DFT results

BeTe [F-43m]; BEEF-vdW; E_form: -0.34 eV atom⁻¹
isoferroplatinum (Pt₃Fe); RPBE; site-resolved spin magnetic moment of Fe: 3.38 μ_B; site-resolved spin magnetic moment of Pt: 0.00 μ_B [expt.: ordered moment = 3.3 μB (for Fe)]
Tl₂O₃ [Ia3̄, no. 206]; BEEF-vdW; mean atomic volume: 15.9 Å^3/atom [expt.: volume = 14.61 Å³/atom (diffraction)]
diamond-cubic Ge [Fd-3m], on the r2SCAN structure; HISS; calculated minimum direct band gap: 1.12 eV
Ga₂SrS₄ [Fddd, no. 70]; HSEsol; unit-cell edge length a: 12.134 Å; unit-cell edge length b: 20.369 Å; lattice constant c: 20.769 Å [expt.: a = 12.222, b = 20.501, c = 20.843 Å (orthorhombic layered, single crystal, 293 K, Fddd setting, single-crystal XRD, on the paper's own axes)]
H-form P₄O₁₀; revPBE+D3; unit-cell edge length a: 10.053 Å; lattice constant c: 13.663 Å [expt.: a = 10.229, c = 13.526 Å (diffraction)]
CdI2-type VCl₂ [P3̄m1, no. 164]; HSE; site-resolved spin magnetic moment of V: 2.49 μ_B
K₃B₆O₁₀Cl [R3m, no. 160]; rVV10; unit-cell edge length a: 10.128 Å; lattice constant c: 8.851 Å [expt.: a = 10.062, c = 8.836 Å (293 K, diffraction)]
FeHoO₃ [Pnma, no. 62]; r2SCAN+D3 (remark: 4f moments left out); site-resolved spin magnetic moment of Fe: 3.79 μ_B [expt.: ordered moment = 4.6 μB (for Fe, 43 K)]
phenakite-type BeLi₂F₄; AM05; mean atomic volume: 11.1 Å^3/atom [expt.: volume = 10.82 Å³/atom (diffraction)]
orthorhombic RhGe; AM05; E_form: -0.58 eV atom⁻¹ [expt.: formation enthalpy = -113.8 kJ/mol, or -0.5897 eV/atom (direct synthesis calorimetry)]
CsCeCdSe3 [Cmcm]; GGA-PBE; unit-cell edge length a: 4.448 Å; unit-cell edge length b: 16.306 Å; lattice constant c: 11.540 Å [expt.: a = 4.388, b = 15.758, c = 11.424 Å (153 K, diffraction, on the paper's own axes)]
tetragonal Heusler SnFeRh₂; revPBE+D3; mean atomic volume: 14.6 Å^3/atom
Tl3TaS4 [I-43m]; HSE06+D3; E_form: -0.70 eV atom⁻¹
RbBO2 [R-3c]; vdW-DF3-opt2; unit-cell edge length a: 13.188 Å; lattice constant c: 7.550 Å [expt.: a = 13.21, c = 7.78 Å]
cubic Hf3N4 [I-43d]; AM05; polycrystalline shear modulus G: 153 GPa; polycrystalline elastic modulus E: 384 GPa; Poisson's ratio (polycrystalline average): 0.254; elastic stiffness constant C11: 474 GPa; elastic stiffness constant C12: 154 GPa; elastic stiffness constant C13: 154 GPa